Simulation summary

formula	space group	system	observed	method	remark	highest zone-center phonon [cm⁻¹]
Cl$_6$HfRb$_2$	Fm$\bar{3}$m	using the Cs$_2$HfCl$_6$ cell parameters	-	PET-OMat-S+D3(BJ) (machine-learned potential)	without LO-TO splitting	321
beta-N$_4$Si$_3$	-	-	highest zone-centre phonon 1047 cm⁻¹ (Raman)	PBEsol	without LO-TO splitting	1040
Al$_2$AsP	P3m1	-	-	PBE	without LO-TO splitting	404
B$_2$NP	Cm	-	-	MACE-MPA-0 (machine-learned potential)	without LO-TO splitting	784
GeSi	Pmma	-3% equibiaxial strain in (010)	Si0.5Ge0.5 (diamond-type random alloy, Fd-3m): highest zone-centre phonon 490 cm⁻¹ (film, 300 K, Raman scattering)	rSCAN	without LO-TO splitting	524
perovskite F$_3$KNi	Pm$\bar{3}$m	-	highest zone-centre phonon 448 cm⁻¹ (at room temperature, by infrared reflectivity)	PBEsol	doubtful; without LO-TO splitting	463
Zn6SeTe5	P3m1	-	-	MACE-MPA-0 (machine-learned potential)	without LO-TO splitting	203
Ga2SeS	-	sheet	-	PBE	without LO-TO splitting	324